Computed values

Q: What does HSE06 give for LiTa(BO3)2 (space group R-3)?
A: The ΔEf is -2.61 eV/atom.

Task: estimate the PBE result for SrPb2WO6 (space group P2_1/c, monoclinic).
Answer: volume 15.7 Å³/atom

Q: What does r2SCAN give for KPaOF4 (space group P-1, triclinic)?
A: The volumetric mass density is 4.91 g/cc, the ΔE vs. competing phases is 31 meV/atom and the cohesive energy is 5.72 eV/atom.

Task: estimate the r2SCAN+rVV10 result for Rb2Ni2Br3Cl3 (space group P63/mmc).
Answer: magnetic moment per atom 0.00 Bohr magnetons per atom

Q: What does r2SCAN give for Cs2OsO4F2 (space group R3, rhombohedral)?
A: The calculated minimum direct band gap is 2.10 eV.

Q: What does r2SCAN+rVV10 give for hexagonal MnNiGe?
A: The magnetic moment per atom is 0.00 Bohr magnetons per atom.

Q: What does PBE give for Ta6Cu5Al5Si2 (space group C2/m, monoclinic)?
A: The ΔEf is -0.33 eV/atom.

Task: estimate the r2SCAN+U result for V2ReBr8 (space group C2/m, monoclinic).
Answer: volume 28.0 Å³/atom

Q: What does PBE give for BaNi3As3 (space group Pm-3n)?
A: The volumetric mass density is 6.34 g/cc, the ΔE vs. competing phases is 64 meV/atom, the cohesive energy is 4.08 eV/atom and the total DOS at the Fermi energy is 0.75 per eV per atom.

Q: What does r2SCAN+rVV10 give for RaSrLaI7 (space group C2/m, monoclinic)?
A: The calculated electronic band gap is 2.92 eV.

Q: What does r2SCAN give for RbCrH2O (space group Ama2)?
A: The volume is 15.1 Å³/atom.

Task: estimate the r2SCANh result for Mg5CdS6 (space group Cm, monoclinic).
Answer: calculated electronic band gap 4.12 eV

Task: estimate the r2SCAN result for CsNa2Mn3As3 (space group P4/nmm, tetragonal).
Answer: volume 24.7 Å³/atom

Task: estimate the r2SCAN+D3 result for GdSI (space group Pmmn, orthorhombic).
Answer: volume 35.1 Å³/atom

Task: estimate the PBE result for Ti6RhSb (space group Pm-3, cubic).
Answer: ΔEf -0.40 eV/atom

Task: estimate the r2SCAN result for ZrSnB2 (space group P3m1, trigonal).
Answer: magnetic moment per atom 0.00 Bohr magnetons per atom

When Zr (Im-3m) is measured, the volume is 23.72 Å³/atom (diffraction).
Q: What does PBE give for Zr (space group Pm-3n)?
A: The volume is 22.9 Å³/atom.

Task: estimate the PBE result for RbInSe2 (space group I4/mcm, tetragonal).
Answer: ΔEf -0.90 eV/atom

Task: estimate the r2SCAN result for BaYCu2O5 (space group Cmcm).
Answer: magnetic moment per atom 0.00 Bohr magnetons per atom

Q: What does r2SCAN give for Pt2BeAl2 (space group P-3m1, trigonal)?
A: The magnetic moment per atom is 0.00 Bohr magnetons per atom.

Q: What does HSE06 give for ZrIBr (space group Pnma, orthorhombic)?
A: The calculated minimum direct band gap is 0.93 eV.

Experiment gives NaMnF3 (Pnma) a Néel temperature of 66 K.
Task: estimate the r2SCAN+U fit to orders, Monte Carlo result for NaMnF3 (space group Pnma, orthorhombic) (transition: Néel).
Answer: T_N (fit to magnetic configurations) 62 K

Q: What does PBE give for BaRh2B2 (space group I4/mmm)?
A: The G-modulus is 51 GPa and the elastic modulus is 129 GPa.

Q: What does r2SCAN give for LiTaCo2H6 (space group P4/mmm, tetragonal)?
A: The volumetric mass density is 7.82 g/cc, the cohesive energy is 3.37 eV/atom and the total DOS at the Fermi energy is 0.30 per eV per atom.